Simulation summary

With r²SCAN, we obtain for monoclinic AgMnVO₄ (space group Pc, no. 7) a largest atomic magnetic moment of 3.87 μ_B, a saturation magnetization of 0.00 T and an E(lowest non-FM order) − E(FM) of -14 meV per magnetic atom.
Calculations on tetragonal BaYCuCoO₅ (space group P4mm, no. 99) with r2SCAN+rVV10 yield a largest atomic magnetic moment of 2.55 μ_B, a saturation magnetization of 0.00 T and an E(lowest non-FM order) − E(FM) of -181 meV per magnetic atom.
With r²SCAN, we obtain for tetragonal FeCuSb (space group P4/nmm, no. 129) a largest atomic magnetic moment of 2.82 μ_B, a saturation magnetization of 0.63 T, an abs(P(EF)) of 22 % and an E(lowest non-FM order) − E(FM) of 17 meV per magnetic atom. Experimentally, it has an ordered moment of 1.5 μB (for Fe, neutron powder diffraction) and a saturation moment per atom of 0.5667 μB (polycrystal, 2 K, SQUID magnetometry).
With r²SCAN, we obtain for LiMnNiGe (space group F-43m) a largest atomic magnetic moment of 3.74 μ_B, a saturation magnetization of 0.95 T, an abs(P(EF)) of 98 % and an E(lowest non-FM order) − E(FM) of 197 meV per magnetic atom.
Calculations on cubic BeMn₂S₄ (space group Fd-3m, no. 227) with r²SCAN yield a largest atomic magnetic moment of 3.80 μ_B, a saturation magnetization of 0.79 T, an abs(P(EF)) of 100 % and an E(lowest non-FM order) − E(FM) of 11 meV per magnetic atom.
With r2SCAN+rVV10, we obtain for tetragonal PuSbTe (space group P4/nmm, no. 129) a largest atomic magnetic moment of 4.97 μ_B, a saturation magnetization of 0.00 T, an abs(P(EF)) of 0.0 % and an E(lowest non-FM order) − E(FM) of -17 meV per magnetic atom.
With r2SCAN+rVV10, we obtain for O3-NaTiO₂ (remark: the magnetic order is undecided) a largest atomic magnetic moment of 0.66 μ_B, a saturation magnetization of 0.00 T, an abs(P(EF)) of 0.0 % and an E(lowest non-FM order) − E(FM) of -2 meV per magnetic atom.
Calculations on tetragonal NiPdF₄ (space group I-4m2, no. 119) with r2SCAN+U yield a largest atomic magnetic moment of 1.75 μ_B, a saturation magnetization of 0.00 T and an E(lowest non-FM order) − E(FM) of -70 meV per magnetic atom.